Simulation summary

3R-AgAlO2
functional: BEEF-vdW
volume: 12 A^3/atom
experiment: AgAlO2 (P63/mmc): volume 11.09 Å³/atom (diffraction)

Fe1 In2 S4 (I-42m)
functional: DFT-PBEsol
volume: 24 A^3/atom

SrPd (P21/m)
functional: DFT-PBEsol
remark: doubtful: it relaxed to a cell whose proportions differ from the given one's by over 8%
volume: 26 A^3/atom

In8Al4P6Sb3As3 (Cm)
functional: DFT-PBEsol
volume: 26 A^3/atom

Co2 Ni1 Pt3 (P-3m1)
functional: DFT-PBEsol
volume: 13 A^3/atom

Mg1 S1 Se2 Te3 Zn5 (Pm)
functional: SevenNet-l3i5+D3(BJ) (machine-learned potential)
volume: 25 A^3/atom

B1 Cl2 H8 In1 Na4 O8 (P-4m2)
functional: DFT-r2SCAN
volume: 12 A^3/atom

SrGa2S4 (I422)
functional: DFT-r2SCAN
volume: 24 A^3/atom

Al1 La2 Si1 (Pmc2_1)
functional: r²SCAN+rVV10+SOC
volume: 27 A^3/atom

Rb2K2Mg4BiSb3 (I4mm)
functional: DFT-r2SCAN
volume: 34 A^3/atom

Mn1 S1 Se3 Y2 (R-3m)
functional: DFT-PBEsol
volume: 26 A^3/atom

Ca1 Mo1 O5 Pb1 (Imm2)
functional: vdW-DF-C09
volume: 16 A^3/atom